| compound | symmetry | system | method | remark | result | measured |
|---|---|---|---|---|---|---|
| CdHgSTe | P3m1, trigonal | - | SevenNet-l3i5 (machine-learned potential) | - | lowest optical phonon at the zone centre (negative if imaginary) 24.60 cm⁻¹ | - |
| Fe2CoPd | P4/mmm | (110) surface, 5.7 Å film | DFT (PBEsol) | - | density of states within about 0.2 eV of the Fermi level 0.694 states/eV per atom; largest spin moment on one atom 2.939 μB | - |
| (110)-oriented chalcopyrite magnesium silicon diphosphide surface | I-42d, tetragonal | 12.2 Å thick | DFT-LDA | doubtful: it includes the strain energy of another functional's geometry | surface energy 0.99 J/m² | - |
| (100)-oriented Pb2SnTiO6 surface | I4/m, tetragonal | 8.5 Å thick | DFT (PBEsol) | doubtful: it includes the strain energy of another functional's geometry | surface energy 1.11 J/m² | - |
| Bi4Te2Se | R-3m, rhombohedral | - | DFT (PBEsol) | - | formation energy -0.21 eV per atom | - |
| γ-LiV2O5 | - | W on the vanadium site (8-fold site), 1/8 substitution | HSE06 hybrid DFT | - | theoretical widest gap near the Fermi level 0.734 eV; theoretical gap between filled and empty levels 0.574 eV; net spin moment of the cell 5 μB; largest spin moment on one atom 1.757 μB | - |
| Pb6Sn4Se3STe6 | C2, monoclinic | - | DFT-LDA | - | volume 29.2 Å³ per atom | - |
| HfZrN2I2 | R3m, rhombohedral | neutral N vacancy (next to 1 Hf and 3 Zr), 24-atom host supercell, chemical potentials taken from the elemental phases | SevenNet-l3i5 (machine-learned potential) | doubtful: it includes the strain energy of another functional's geometry | formation energy 3.14 eV | - |
| Fe2Si (diiron silicide) | I4/mmm, tetragonal | (001) surface plane, 4.4 Å thick | WC | - | density of states within about 0.2 eV of the Fermi level 1.089 states/eV per atom; spin polarisation near the Fermi level -44.61 %; largest spin moment on one atom 1.938 μB | - |
| 2H-aluminium nitride | - | neutral N vacancy, supercell size: 36 atoms | DFT (PBE) | - | theoretical widest gap near the Fermi level 2.805 eV; theoretical gap between filled and empty levels 0.000 eV | undoped AlN (hexagonal, P63mc): band gap 6.0 eV |
| ordered Sc0.8Al0.2N | R-3m, rhombohedral | Zr on the Sc site (site 1 of 2), 25% Zr doping | RPBE | - | theoretical gap between filled and empty levels 0.000 eV | - |
| In5AlP4As2 | P3m1 | - | HSE06+D3(BJ) | - | theoretical widest gap near the Fermi level 1.255 eV; theoretical gap between filled and empty levels 1.255 eV | - |
| InAlAsBi | R3m | - | r²SCAN+D3(BJ) | - | volume 29.8 Å³ per atom | - |
| LaMg2Al3 | P6/mmm, hexagonal | Au on the Mg site, 1/12 substitution | r2SCAN meta-GGA | doubtful: it includes the strain energy of another functional's geometry | substitution energy -1.39 eV | - |
| RuNiSi2 | Pmn21, orthorhombic | neutral Ru vacancy, 32-atom host supercell, chemical potentials taken from the elemental phases | PET-OMat-S (machine-learned potential) | - | formation energy 2.35 eV | - |
| Hf3S5Se | P3m1, trigonal | neutral Se vacancy, supercell size: 36 atoms | HSE06 hybrid DFT | doubtful | theoretical widest gap near the Fermi level 1.353 eV; net spin moment of the cell 0.000 μB; largest spin moment on one atom 0.062 μB | undoped Hf3S5Se (alloy, P-3m1): band gap 1.73 eV (300 K, optical absorption edge) |